bronze-phase TiO$_2$ by DFT (LDA) → cell volume per atom 12 Å3/atom [expt.: TiO2 (P42/mnm): volume = 10.41 Å³/atom (diffraction)]